First-principles data

C3GePb4 (space group R3m) was studied in DFT (LDA), where its electronic density of states near the Fermi level (within about 0.2 eV) equals 0.187 states/eV per atom. Within PBE+U, cesium lithium chromate (space group F-43m) is found to have a bulk modulus of 35 GPa. Within revPBE, D022 Mn3Ga (space group I4/mmm) is found to have a computed bandgap energy of 0.00 eV. In experiments on it, the band gap is 0 eV (tetragonal DO22, a metal, no gap). Within r2SCAN+rVV10, orthorhombic perovskite sodium zinc fluoride ((001) biaxial strain, ε = +1.5%) is found to have a computed bandgap energy of 4.50 eV. Within DFT-PBE, ordered Hf0.5Zr0.5N (space group P-6m2) ((11-20) biaxial strain, ε = -3%) (remark: doubtful) is found to have an average Fermi velocity of 4.851 10⁵ m/s and a total energy per atom referenced to zero strain of 39.94 meV/atom. SrCa6Cd (space group P4/mmm) was studied in DFT-PBEsol, where its volume equals 37.5 Å³ per atom. zinc selenide (space group P4/nmm) ((001) biaxial strain, ε = +3%) was studied in r2SCAN+D3(BJ) (remark: without LO-TO splitting), where its highest phonon wavenumber at q = 0 (without LO–TO splitting) equals 230 cm⁻¹. Experimentally, unstrained ZnSe (zinc blende, F-43m) has a highest zone-centre phonon of 205 cm⁻¹ (powder, 300 K, Raman scattering). Within rev-vdW-DF2, ordered PdSe1.5S0.5 (space group Pc) (at 2 GPa) is found to have a volume of 19.1 Å³ per atom. ordered Hf0.75Zr0.25O2 (space group Cmmm) was studied in DFT-PBE, where its formation energy per atom equals -3.37 eV per atom. Within PET-OMAD-S (machine-learned potential), an isolated sheet of SSeSn (same cell size and shape as PtSSe) (remark: without LO-TO splitting) is found to have a highest phonon wavenumber at q = 0 (without LO–TO splitting) of 341 cm⁻¹. zirconium disulfide (space group Fm-3m) was studied in rSCAN (remark: doubtful: the gap is so narrow that the bands may be crossed or inverted), where its computed Eg^dir equals 0.142 eV. Within DFT-PBE, FeIr2Ni4Ge (space group P4/mmm) is found to have a computed bandgap energy of 0.00 eV. TbCoGa2Al2 (space group Cmcm) was studied in DFT-PBE, where its length of lattice vector a equals 4.115 Å, its lattice constant b equals 15.55 Å and its c-axis lattice parameter equals 6.438 Å. Within PET-OMat-S (machine-learned potential), ordered Cd0.5Hg0.5Se (space group P-4m2) is found to have a minimum optical phonon frequency ω_min at the Γ point (imaginary modes negative) of 27.97 cm⁻¹. Within PET-MAD-S 1.6 (machine-learned potential), germanium dioxide (space group I-4m2) ((100) biaxial strain, ε = -1%) is found to have a total energy per atom referenced to zero strain of 0.469 meV/atom and a mean in-plane normal stress in the tension-positive convention of -0.359 GPa. Within r2SCAN+D3(BJ), NbW3S2Se6 (space group P3m1) (+3.6% biaxial strain in the (0001) plane) is found to have a computed bandgap energy of 0.00 eV.